| formula | space group | system | measured | theory | remark | result |
|---|---|---|---|---|---|---|
| Cu₃NS₄ | I4̄2m | - | - | HSE06 hybrid DFT | - | formation enthalpy 0.2 eV atom⁻¹ |
| Hg₂ZrSb | I4̄m2 | - | - | PET-OMAD-S (machine-learned potential) | - | formation enthalpy -0.2 eV atom⁻¹ |
| VSiCSn | Pmm2 | - | - | DFT (PBEsol) | - | atomic volume 17 Å³/atom |
| CrB-type zirconium monosilicide | - | uniaxially strained by -3% along [001] | unstrained ZrSi (Cmcm): volume = 17.49 Å³/atom (diffraction) | DFT (PBEsol) | - | atomic volume 17 Å³/atom |
| Sn₂Cu₂P₃Sb | C2 | - | - | DFT (PBEsol) | - | formation enthalpy 0.0 eV atom⁻¹ |
| CrTiHf₂N₄ | P2/m | - | - | DFT (PBEsol) | - | atomic volume 10 Å³/atom |
| chalcopyrite LiInSe2 | I-42d | - | - | HSE06 hybrid DFT | - | formation enthalpy -1.0 eV atom⁻¹ |
| LiK₂P | Cmcm | - | - | PET-MAD-S 1.6 (machine-learned potential) | - | isotropic shear modulus μ (Hill approximation) 8.39 GPa; Hill-averaged Young's modulus 21.98 GPa; Poisson's ratio (Voigt–Reuss–Hill average) 0.310; longitudinal sound velocity v_l (polycrystalline) 4.234 km/s; transverse sound velocity v_t of the polycrystalline aggregate 2.220 km/s; Debye temperature from elastic wave velocities 242.5 K |
| CdUBa₂O₆ | Fm3̄m | - | - | HSE06 hybrid DFT | - | theoretical smallest direct gap 3.753 eV |
| Ca2BiI | R-3m | - | - | r2SCAN meta-GGA | - | harmonic average of the effective mass of holes over crystal directions 0.431 m₀; isotropic shear modulus μ (Hill approximation) 14.79 GPa; Hill-averaged Young's modulus 37.26 GPa; elastic tensor component C11 51.37 GPa; elastic tensor component C12 17.45 GPa |
| Ni₃CuS₄ | P4̄3m | - | - | DFT (PBEsol) | - | B_0 54 GPa |
| CaBa₃Te₂Se₂ | Imm2 | - | - | DFT (PBEsol) | - | energy difference ΔE with respect to the Cmmm ordered configuration -25.59 meV/atom |
| Sn₂Co₃Ti₂ | R3m | - | - | DFT (PBEsol) | - | atomic volume 15 Å³/atom |
| rock-salt zirconium nitride | - | - | volume = 11.99 Å³/atom (diffraction) | DFT (PBEsol) | - | atomic volume 12 Å³/atom |
| NbMoCo10 | R-3 | - | - | DFT (PBEsol) | - | mass per unit volume 9.686 g/cm³; mean nearest-neighbor separation 2.442 Å; a 4.354 Å; c-axis length 24.38 Å; average nearest-neighbor distance at the 12-coordinate Nb site 2.526 Å |
| Os₂Sb₂TeS | P1̄ | uniaxially strained by -1.2% along [010] | - | HSE06 hybrid DFT | - | theoretical energy gap 1.3 eV |
| AgSnBi | P-43m | - | - | DFT (PBEsol) | - | N(E) within ~0.4 eV of E_F 0.505 states/eV per atom |
| Cu₂Co₂Ti₃ | I4/mmm | at a pressure of 6 GPa | - | DFT (PBEsol) | - | atomic volume 12 Å³/atom |
| C₄H₂₁NO₆ | P2₁/m | at a pressure of 1 GPa | - | r2SCAN+D4 | doubtful | harmonic average of the effective mass of holes over crystal directions 4.205 m₀ |
| Al₃MoTi₂ | Cmmm | - | - | r2SCAN meta-GGA | - | atomic volume 16 Å³/atom |
| CsSbTe2 | R3m | +1.2% shear strain between [0001] and [11-20] | - | r2SCAN meta-GGA | - | energy difference ΔE with respect to the unstrained lattice 0.301 meV/atom; tangential stress 0.201 GPa |
| TiSeS4 | P2/m | - | - | TASK | - | median energy of optical transitions 2.897 eV |
| monoclinic AgCNS | - | ε_biax = -1.5% in the (100) plane | - | HSE06 hybrid DFT | - | theoretical smallest direct gap 3.795 eV |
| Eu2MgZnAl6 | C222 | +1.5% biaxial strain in the (100) plane | - | r2SCAN meta-GGA | - | atomic volume 22 Å³/atom |